Simulation summary

NaIn (space group Fd-3m), (001) surface, 5.6 Å film
functional: DFT-LDA
calculated band gap: 0.00 eV

(1 1 1) Cu surface, t_film = 12.6 Å
functional: GGA-PBE
calculated band gap: 0.00 eV
experiment: bulk Cu (Fm-3m): band gap = 0 eV (a metal, no gap)

Ge2SSe (space group Pmc21), sheet, 3 layers
functional: GLLB-SC
calculated band gap: 1.67 eV
experiment: bulk Ge2SSe (alloy, Pnma): band gap = 1.28 eV (optical absorption)

ordered InTe0.5Se0.5, sheet
functional: GGA-PBEsol
calculated band gap: 1.12 eV

monoclinic Si5C3 (space group Cm, No. 8)
functional: PBE+D3(BJ)
calculated band gap: 0.00 eV

rutile TiO2 (space group P42/mnm), (110) surface, 9.6 Å film
functional: GGA-PBEsol
calculated band gap: 1.44 eV
experiment: bulk TiO2 (rutile, P42/mnm): band gap = 3.02 eV (direct)

orthorhombic Sn2Si6Ge3C5 (space group Imm2, No. 44)
functional: PBE+rVV10L
calculated band gap: 0.00 eV

monoclinic InTe (space group C2/m, No. 12)
functional: WC
remark: doubtful: so small a gap may close between the k-points
calculated band gap: 0.03 eV
experiment: InTe (I4/mcm): band gap = 0.22 eV (polycrystal, optical absorption)

(1 0 0) tetragonal ordered K0.4Na0.6Cl surface (space group I4/mmm, No. 139), t_film = 4.2 Å
functional: r2SCAN0+D4
calculated band gap: 6.99 eV

SnO2 (space group P63mc), sheet, 2 layers
functional: GLLB-SC
calculated band gap: 4.88 eV
experiment: bulk SnO2 (tetragonal): band gap = 3.6 eV (bulk value)

TiCrSb2 (space group P-3m1), (11-20) surface, 8.1 Å film
functional: r2SCAN meta-GGA
calculated band gap: 0.00 eV

(11-20) rhombohedral ordered Mg0.5Cd0.5Se surface (space group R-3m, No. 166), t_film = 5.9 Å
functional: GGA-PBE
calculated band gap: 0.00 eV

Ge4TeSe3 (space group R3m)
functional: GW (G0W0@PBE)
calculated band gap: 0.35 eV

monoclinic As2Se3 (space group P21/c, No. 14), sheet, 1L
functional: HSE06@PBE
calculated band gap: 2.19 eV
experiment: bulk As2Se3 (P21/c): band gap = 1.8 eV

WReS2Se2 (space group Pm)
functional: PBE+D3(BJ)
calculated band gap: 0.00 eV

(0 0 1) cubic MnSe surface (space group Fm-3m, No. 225), t_film = 12.8 Å
functional: DFT-LDA
calculated band gap: 0.00 eV
experiment: bulk MnSe (NaCl type, Fm-3m): band gap = 2.5 eV

(0 1 0) monoclinic Pb3Se2Te surface (space group C2/m, No. 12), t_film = 13.4 Å
functional: GGA-PBE
calculated band gap: 0.73 eV

marcasite-type OsP2 (space group Pnnm)
functional: LAK
calculated band gap: 1.04 eV
experiment: optical gap = 1.2 eV (at 300 K, by optical reflectance, on a polycrystal)

Cd3SeTe2 (space group Imm2)
functional: HSE06@PBE
calculated band gap: 1.16 eV

C, sheet
functional: HSEsol
calculated band gap: 0.00 eV

monoclinic PtSnS2Se2 (space group P2/m, No. 10)
functional: HSE06@PBE
calculated band gap: 0.77 eV

(0 0 1) cubic CuSe2 surface (space group Pa-3, No. 205), t_film = 12.0 Å
functional: DFT-LDA
calculated band gap: 0.00 eV
experiment: bulk CuSe2 (Pa-3): band gap = 0 eV (a metal, no gap)

rhombohedral ordered CrCl1.5Br1.5 (space group R3, No. 146)
functional: MS2
calculated band gap: 2.57 eV

(0 1 0) orthorhombic PdSeS surface (space group Pca21, No. 29), t_film = 5.7 Å
functional: GGA-PBEsol
calculated band gap: 0.84 eV
experiment: bulk PdSeS (alloy, Pbca): band gap = 0.65 eV

(11-20) trigonal TaSi3C4 surface (space group P3m1, No. 156), t_film = 7.9 Å
functional: GGA-PBE
calculated band gap: 0.00 eV

(11-20) rhombohedral ordered In0.5Ga0.5N surface (space group R3m, No. 160), t_film = 8.5 Å
functional: vdW-DF-cx
calculated band gap: 0.60 eV
experiment: In0.5Ga0.5N (alloy, wurtzite, P63mc): band gap = 1.75 eV (film, 295 K, optical absorption)

tetragonal ordered CdTe0.5S0.5 (space group P-4m2, No. 115)
functional: PBE+D3(BJ)
calculated band gap: 0.54 eV

3R-MoS2 (space group R3m, No. 160), sheet, 1L
functional: r2SCAN+D3(BJ)-ATM
calculated band gap: 1.75 eV

(11-20) rhombohedral PtKCsCl3Br3 surface (space group R3m, No. 160), t_film = 7.5 Å
functional: r2SCAN+D3(BJ)-ATM
calculated band gap: 2.17 eV

(1 0 0) orthorhombic ordered In0.6Al0.4As surface (space group Imm2, No. 44), t_film = 8.4 Å
functional: DFT-LDA
calculated band gap: 1.09 eV

(11-20) trigonal AlGaNP surface (space group P3m1, No. 156), t_film = 7.0 Å
functional: GGA-PBEsol
calculated band gap: 1.21 eV

(11-20) CuPt-type In0.5Al0.5P surface, t_film = 8.1 Å
functional: PBEsol+D3(BJ)
calculated band gap: 1.33 eV
experiment: In0.5Al0.5P (alloy, F-43m): smallest direct gap = 2.61 eV (film, 6e+17 carriers per cm³, p-type cladding layer in laser structure, photoreflectance)